## Ba2SrCaP2O [#71]
HSE06 results
calculated band gap: 1.1 eV

## CsHBr2 [#140], strained +2.25% in shear between [110] and [001]
HSE06 results
calculated smallest direct gap: 5.658 eV
energy relative to the unstrained cell: -0.259 meV/atom
shear stress: 0.097 GPa

## Au3Ni4 [#12]
r2SCAN results
volume: 14 Å³/atom

## CsLiInBi [#160]
PET-OMAD-S (machine-learned potential) results
shear modulus (Hill average): 10.00 GPa
Young's modulus (Hill average): 24.84 GPa
elastic constant C11: 32.17 GPa
elastic constant C12: 10.56 GPa
elastic constant C13: 7.68 GPa
elastic constant C33: 28.65 GPa

## MgNbNi2 [Fm-3m]
HSE06 results
bulk modulus: 158 GPa

## Ca2Au5Al2 [#123], -0.5% (100) biaxial strain
PBEsol results
energy relative to the unstrained cell: 0.355 meV/atom
mean in-plane stress, positive in tension: -0.603 GPa

## Sc3SbTe2 [#15]
r2SCAN results
density of states within about 0.4 eV of the Fermi level: 0.632 states/eV per atom
energy relative to the Immm order: -0.897 meV/atom

## SrCoPdO6 [#149]
r2SCAN results
volume: 13 Å³/atom

## MoPF6 [#148]
mBJ results
remark: doubtful
hole mass (harmonic mean over directions): 3.550 m_e

## V4FeTe4 [#87]
r2SCAN results
density: 6.853 g/cm³
mean distance to the nearest neighbour: 2.589 Å
lattice constant a: 9.653 Å
lattice constant c: 4.005 Å
mean distance from the Te site to its 6 nearest neighbours: 2.802 Å

## Zr2TiTaS8 [P-3m1]
HSE06 results
calculated band gap: 0.0 eV

## YbPo [Fm-3m]
TM results
volume: 32 Å³/atom
expt.: volume 35.00 Å³/atom (diffraction)